First-principles data

Compound & Space group & System & measured & Functional & Result \\
\hline
alpha-cadmium phosphide & - & - & a = 8.76, c = 12.31 Å (tetragonal) & DFT (PBEsol) & lattice parameter a 8.701 Å; c 12.221 Å \\
Mn5Si3-type pentatitanium trisilicide & - & - & formation enthalpy = -592 kJ/mol (high-temperature direct synthesis calorimetry) & PET-OMATPES (a learned potential that was trained on r2SCAN), at its own relaxed structure and not DFT's & formation energy from the elements -0.8 eV/atom \\
MnP-type rhodium germanide & - & on the r2SCAN structure & formation enthalpy = -110 kJ/mol (by direct synthesis calorimetry) & RPA & formation energy from the elements -0.5 eV/atom \\
fluorite-type praseodymium dihydride & - & - & a = 5.515 Å (face-centred cubic) & revTPSS & lattice parameter a 5.532 Å \\
MnP-type nickel monosilicide & - & - & NiSi (Pnma): Young's modulus = 132 GPa (average for polycrystalline thin film) & BLYP & G_iso 69.6 GPa; Young's modulus of a randomly oriented polycrystal 178 GPa; Poisson's ratio (polycrystalline average) 0.279; C11 224 GPa; C12 124 GPa; C13 83.1 GPa \\
empressite (AgTe) & - & on the r2SCAN structure & band gap = 0.73 eV (orthorhombic) & HSE06 with spin-orbit coupling & calculated minimum direct band gap 0.73 eV \\
orthorhombic zinc silicon nitride & Pna21 & on the r2SCAN structure & - & G0W0 from r2SCAN & calculated energy band gap 5.2 eV \\
NaSi3BO8 & P-1 & - & volume = 11.30 Å³/atom (diffraction) & rev-vdW-DF2 & V/N 11 Å^3/atom \\
Ba2TbNbO6 & I4/m & - & a = 5.984, c = 8.482 Å (diffraction) & r2SCAN+rVV10 & lattice parameter a 5.953 Å; c 8.497 Å \\
helvite (Be3Mn4Si3O12S) & - & - & - & optB86b-vdW & calculated minimum direct band gap 2.56 eV \\
SrFe2As2 (Sr-122) & I4/mmm & - & volume = 19.04 Å³/atom (diffraction) & vdW-DF2 & V/N 21 Å^3/atom \\
Zr2Ga & I4/mcm & - & volume = 20.39 Å³/atom (diffraction) & B3LYP & V/N 21 Å^3/atom \\